At the HSE level, Be₁₃C₅N₂ (Pnnm, orthorhombic) shows a calculated energy gap of 2.2 eV.
According to r²SCAN+U+rVV10, the (001) surface of Ti2O3F2 (Cmmm) has an ionization potential of 9.0 eV.
At the a fit to the RPA's screening (on r²SCAN's bands) level, BiGaO3 (Cmc21) shows a screening wavenumber of 1.37 Å⁻¹.
At the r²SCAN level, Cd4TeSe3 (I-42m) shows a formation enthalpy of -0.7 eV atom⁻¹.
At the HSE level, K₂TaNbO₆ (Cm, monoclinic) shows a calculated direct band gap of 3.97 eV, a calculated band gap in the presence of spin-orbit coupling of 3.67 eV, a volumetric mass density of 5.80 g/cm^3 and an E_hull (compound itself excluded from the hull) of 1 meV atom⁻¹. Measurements on KTa0.5Nb0.5O3 (alloy) find a band gap of 3.6 eV.
According to r²SCAN, ThTc (Cmcm, orthorhombic) (remark: the magnetic order is undecided) has a maximum on-site magnetic moment of 0.25 μB, a volume magnetization μ_0M of 0.07 T, an unsigned degree of spin polarisation at E_F of 13 % and a FM stabilisation energy against the most favourable competing order of 0.0 meV per magnetic atom.
According to r²SCAN, a native O interstitial (Oᵢ) in Ca₂₀Si₈O₃₃(CO₃)₃ (P1, triclinic) has a binding energy for single-O insertion of 0.48 eV and a change in cell volume induced by one extra oxygen atom of 3.2 Å³.
According to r²SCAN+rVV10, RaTaO₃ (Pm-3m, cubic) has a volumetric mass density of 10.78 g/cm^3, an E_hull (compound itself excluded from the hull) of 46 meV atom⁻¹, an E_coh per atom of 6.83 eV atom⁻¹ and a DOS at the Fermi level of 0.24 per eV per atom.
At the r²SCAN level, Ti₇TcO₁₆ (P2₁/m, monoclinic) shows a formation enthalpy of -3.1 eV atom⁻¹.
At the r²SCAN+rVV10 level, Be₅Sb₂Te₄ (I4₁/amd, tetragonal) shows a volumetric mass density of 5.16 g/cm^3, an E_hull (compound itself excluded from the hull) of 22 meV atom⁻¹ and an E_coh per atom of 3.50 eV atom⁻¹.
At the r²SCAN level, Yb₆Nb₁₃C₁₈ (R-3, rhombohedral) shows a total magnetic moment per atom of 0.0 μB per atom.
According to r²SCAN, the (111) facet of CaLaAlTiO₆ (Pc, monoclinic) has a γ_surf of 1.4 J/m².
According to r²SCAN+rVV10, elemental silver (Ag) (Pmm2, orthorhombic) (NSP calculation) has an average volume per atom of 18 A^3/atom. When Ag (Fm-3m) is measured, the volume is 16.87 Å³/atom (diffraction).
According to G₀W₀@r²SCAN (with r²SCAN's spin-orbit coupling added), PbBe₂BPO₇ (Pc, monoclinic) has a calculated minimum direct band gap (G0W0+SOC) of 6.48 eV and a lowest direct bandgap relative to the fundamental bandgap (one-shot GW with spin-orbit interaction) of 0.45 eV.
According to r²SCAN, the (001) surface of MgPd5Si (P4/mmm) has a r2SCAN-calculated energy of nondissociative adsorption of H₂ of -0.44 eV.
According to r²SCAN+U, LiAlCr₂V₂O₈ (C222₁, orthorhombic) has an average volume per atom of 10 A^3/atom.
At the r²SCAN+rVV10 level, the (0001) surface of Mg2SI2 (P-3c1) shows an ionization potential of 6.3 eV.
According to r²SCAN, Sc₂ZrGe₃ (Pnma, orthorhombic) has a formation enthalpy of -0.9 eV atom⁻¹.
At the r²SCAN level, the (201) facet of UHf₃C₄ (Cmmm, orthorhombic) shows a vacuum work function of 3.1 eV.
According to r²SCAN+U+rVV10, cupric nitrate (Cu(NO₃)₂) (Cmc2₁, orthorhombic) has a total magnetic moment per atom of 0.0 μB per atom.
At the r²SCAN level, ZrWGe₄ (P6₄22, hexagonal) shows a bulk modulus B of 150 GPa.
At the r²SCAN level, CuTiSe2 (P21/m) shows a formation enthalpy of -0.9 eV atom⁻¹.
According to r²SCAN, MgRuO₂(OH)₂ (P6₃/m, hexagonal) has a rigidity modulus of 33 GPa and a Young's modulus E of 84 GPa.
According to HSEsol, In16Se7S16F (Pm) has a total magnetic moment per atom of 0.0 μB per atom.